Calculations on GaAl3N2Sb2 (#6) with rev-vdW-DF2 yield a cell length a of 5.293 Å, a cell parameter along the b axis of 3.110 Å, a unit-cell parameter c of 8.984 Å, a theoretical density of 4.741 g cm⁻³, an average nearest-neighbor distance of 2.117 Å and a lattice angle β of the conventional cell of 90.45 degrees.
With r2SCAN, we obtain for Cr8Co (#139) ((001) biaxial strain, ε = +1.5%) (remark: doubtful) a cell length a of 8.594 Å, a unit-cell parameter c of 2.804 Å, a theoretical density of 7.615 g cm⁻³, an average nearest-neighbor distance of 2.455 Å, a d_min(Cr–first shell) of 2.454 Å and a first-shell Cr bond distance (max.) of 2.483 Å.
Calculations on MgAu5P (#123) with PBEsol yield a cell length a of 4.158 Å, a unit-cell parameter c of 7.010 Å, a theoretical density of 14.25 g cm⁻³ and an average nearest-neighbor distance of 2.663 Å.
With r2SCAN, we obtain for hcp Zr a cell length a of 3.241 Å, a unit-cell parameter c of 5.166 Å, a theoretical density of 6.445 g cm⁻³ and an average nearest-neighbor distance of 3.190 Å. In the lab, it shows a = 3.232, c = 5.148 Å (α, hP2, 298 K) and a density of 6.57 g/cm³ (hcp, 293 K).
With HSE06, we obtain for Sr2Ca2SiGe (#74) a cell length a of 6.997 Å, a cell parameter along the b axis of 6.997 Å, a unit-cell parameter c of 15.55 Å, a theoretical density of 3.107 g cm⁻³, an average nearest-neighbor distance of 3.078 Å and a d_min(Ge–first shell) of 3.054 Å.
With PBEsol, we obtain for Ti3TaC2N2 (#166) ((10-10) biaxial strain, ε = +2.25%) a cell length a of 3.029 Å, a unit-cell parameter c of 30.36 Å, a theoretical density of 7.646 g cm⁻³, an average nearest-neighbor distance of 2.138 Å, a d_min(Ta–first shell) of 2.196 Å and a first-shell Ta bond distance (max.) of 2.218 Å.
With PBEsol, we obtain for TiFeGe (#194) a cell length a of 4.136 Å, a unit-cell parameter c of 5.252 Å, a theoretical density of 7.526 g cm⁻³ and an average nearest-neighbor distance of 2.467 Å.
Calculations on CdGa3 (#65) (+1% uniaxial deformation along [010]) with r2SCAN yield a cell length a of 6.248 Å, a cell parameter along the b axis of 8.391 Å, a unit-cell parameter c of 2.915 Å, a theoretical density of 6.988 g cm⁻³, an average nearest-neighbor distance of 2.915 Å and a d_min(Ga–first shell) of 2.915 Å.
Calculations on BiBr3 (#14) with rev-vdW-DF2 yield a cell length a of 6.841 Å, a cell parameter along the b axis of 12.39 Å, a unit-cell parameter c of 7.148 Å, a theoretical density of 5.239 g cm⁻³, an average nearest-neighbor distance of 2.891 Å and a lattice angle β of the conventional cell of 110.2 degrees.
Calculations on V2MoAl (#131) (-1% uniaxial deformation along [110]) with r2SCAN yield a cell length a of 4.801 Å, a unit-cell parameter c of 4.931 Å, a theoretical density of 6.570 g cm⁻³, an average nearest-neighbor distance of 2.476 Å, a d_min(Mo–first shell) of 2.465 Å and a first-shell Mo bond distance (max.) of 2.980 Å.
Calculations on TiVCSi (#164) (-2.4% uniaxial deformation along [0001]) with r2SCAN yield a cell length a of 3.019 Å, a unit-cell parameter c of 12.05 Å, a theoretical density of 4.849 g cm⁻³, an average nearest-neighbor distance of 2.184 Å, a d_min(V–first shell) of 2.041 Å and a first-shell V bond distance (max.) of 2.041 Å.
With r2SCAN, we obtain for W2Mo2CrC5 (#38) ((001) biaxial strain, ε = -1.5%) a cell length a of 2.757 Å, a cell parameter along the b axis of 2.841 Å, a unit-cell parameter c of 25.07 Å, a theoretical density of 11.36 g cm⁻³, an average nearest-neighbor distance of 2.142 Å and a d_min(C–first shell) of 2.083 Å.
Calculations on Pb2CdBr6 (#162) with r2SCAN+rVV10 yield a cell length a of 7.403 Å, a unit-cell parameter c of 6.346 Å, a theoretical density of 5.548 g cm⁻³ and an average nearest-neighbor distance of 2.859 Å.
Calculations on In2AlP2As (#156) with r2SCAN yield a cell length a of 4.114 Å, a unit-cell parameter c of 20.24 Å, a theoretical density of 4.404 g cm⁻³ and an average nearest-neighbor distance of 2.486 Å.
Calculations on Mg2AuInS4 (#121) ((001) biaxial strain, ε = +3%) with HSE06 yield a cell length a of 5.940 Å, a unit-cell parameter c of 10.72 Å, a theoretical density of 4.289 g cm⁻³, an average nearest-neighbor distance of 2.479 Å, a d_min(In–first shell) of 2.476 Å and a first-shell In bond distance (max.) of 2.476 Å.
With r2SCAN, we obtain for CdHg3MgSe5 (#160) (at a pressure of 1.5 GPa) a cell length a of 4.301 Å, a unit-cell parameter c of 52.47 Å, a theoretical density of 6.715 g cm⁻³, an average nearest-neighbor distance of 2.619 Å and a mean bond length between the Se site and its 4 nearest neighbours of 2.631 Å.
Calculations on Hf3TiTa4Si4 (#38) (-2% uniaxial deformation along [010]) with r2SCAN yield a cell length a of 5.386 Å, a cell parameter along the b axis of 5.276 Å, a unit-cell parameter c of 14.52 Å, a theoretical density of 11.43 g cm⁻³, an average nearest-neighbor distance of 2.682 Å and a d_min(Hf–first shell) of 2.696 Å.
Calculations on SnPbAs2 (#160) with r2SCAN+rVV10 yield a cell length a of 3.979 Å, a unit-cell parameter c of 21.87 Å, a theoretical density of 7.907 g cm⁻³, an average nearest-neighbor distance of 2.891 Å, a d_min(Sn–first shell) of 2.832 Å and a first-shell Sn bond distance (max.) of 2.928 Å.
Calculations on TaRhCoPt (Pmmm) (+1% uniaxial strain along [001]) with PBEsol yield a cell length a of 3.723 Å, a cell parameter along the b axis of 3.811 Å, a unit-cell parameter c of 3.902 Å, a theoretical density of 16.13 g cm⁻³, an average nearest-neighbor distance of 2.664 Å and a d_min(Ta–first shell) of 2.664 Å.
With HSE06, we obtain for BaScAuTe3 (#63) a cell length a of 4.388 Å, a cell parameter along the b axis of 14.85 Å, a unit-cell parameter c of 11.21 Å, a theoretical density of 6.930 g cm⁻³, an average nearest-neighbor distance of 2.911 Å and a d_min(Sc–first shell) of 2.994 Å.
With PBEsol, we obtain for Ta3NbFe4Co4Ga4 (#215) (at a pressure of 2 GPa) a cell length a of 5.844 Å, a theoretical density of 11.43 g cm⁻³, an average nearest-neighbor distance of 2.528 Å, a d_min(Ta–first shell) of 2.529 Å, a first-shell Ta bond distance (max.) of 2.531 Å and a relative volume change of -0.840 %.
With r2SCAN, we obtain for Lu3CuO6 (#2) (+3% uniaxial deformation along [010]) a cell length a of 3.439 Å, a cell parameter along the b axis of 5.491 Å, a unit-cell parameter c of 6.760 Å, a theoretical density of 9.120 g cm⁻³, an average nearest-neighbor distance of 2.037 Å and a d_min(Cu–first shell) of 1.848 Å.
Calculations on NiCuAl2 (#44) with PBEsol yield a cell length a of 2.753 Å, a cell parameter along the b axis of 7.774 Å, a unit-cell parameter c of 4.745 Å, a theoretical density of 5.763 g cm⁻³ and an average nearest-neighbor distance of 2.480 Å.
With r2SCAN, we obtain for Co3RuNi4Si4 (#2) ((100) biaxial strain, ε = -2%) a cell length a of 6.336 Å, a cell parameter along the b axis of 6.159 Å, a unit-cell parameter c of 7.713 Å, a theoretical density of 8.097 g cm⁻³, an average nearest-neighbor distance of 2.272 Å and a d_min(Si–first shell) of 2.242 Å.
With r2SCAN, we obtain for Ag9Cu (#12) (at a pressure of 8 GPa) a cell length a of 19.82 Å, a cell parameter along the b axis of 2.811 Å, a unit-cell parameter c of 5.711 Å, a theoretical density of 10.91 g cm⁻³, an average nearest-neighbor distance of 2.761 Å and a d_min(Cu–first shell) of 2.717 Å.
With r2SCAN+D3(BJ), we obtain for C30H32N2O2 (#2) (at a pressure of 4 GPa) a cell length a of 7.047 Å, a theoretical density of 1.595 g cm⁻³, an average nearest-neighbor distance of 1.146 Å, a d_min(H–first shell) of 1.078 Å, a first-shell H bond distance (max.) of 1.093 Å and a relative volume change of -15.27 %.
With r2SCAN, we obtain for ZrNi2Zn3 (#191) a cell length a of 4.882 Å, a unit-cell parameter c of 4.080 Å, a theoretical density of 7.982 g cm⁻³ and an average nearest-neighbor distance of 2.517 Å.
With r2SCAN, we obtain for MgCoNi3O8 (R-3m) (-3% biaxial strain in the (11-20) plane) a cell length a of 5.467 Å, a unit-cell parameter c of 14.09 Å, a theoretical density of 5.175 g cm⁻³, an average nearest-neighbor distance of 1.868 Å, a d_min(Mg–first shell) of 2.042 Å and a first-shell Mg bond distance (max.) of 2.092 Å.
Calculations on tetragonal CaTiO3 (I4/mcm) with HSE06 yield a cell length a of 5.362 Å, a unit-cell parameter c of 7.754 Å, a theoretical density of 4.051 g cm⁻³ and an average nearest-neighbor distance of 2.039 Å. Experiment gives it a = 5.498, c = 7.783 Å (tetragonal, high-temperature phase, between 1498 and 1634 K). Experiment gives CaTiO3 (perovskite, Pnma) a density of 4 g/cm³ (specific gravity).
Calculations on monoclinic ScOF ((001) biaxial strain, ε = +2%) with r2SCAN yield a cell length a of 5.287 Å, a cell parameter along the b axis of 5.262 Å, a unit-cell parameter c of 5.204 Å, a theoretical density of 3.738 g cm⁻³, an average nearest-neighbor distance of 2.114 Å and a d_min(F–first shell) of 2.156 Å. Experimentally, ScOF (P21/c) has a = 5.167, b = 5.147, c = 5.248 Å (experimental cell quoted from Mater. Res. Bull. 14, on the paper's own axes).
With r2SCAN, we obtain for Ga8P4As3Sb (#156) a cell length a of 3.956 Å, a unit-cell parameter c of 26.15 Å, a theoretical density of 4.817 g cm⁻³ and an average nearest-neighbor distance of 2.403 Å.
Calculations on Si5CSn4 (R3m) with r2SCAN yield a cell length a of 4.040 Å, a unit-cell parameter c of 49.86 Å, a theoretical density of 4.434 g cm⁻³, an average nearest-neighbor distance of 2.407 Å, a d_min(C–first shell) of 2.211 Å and a first-shell C bond distance (max.) of 2.413 Å.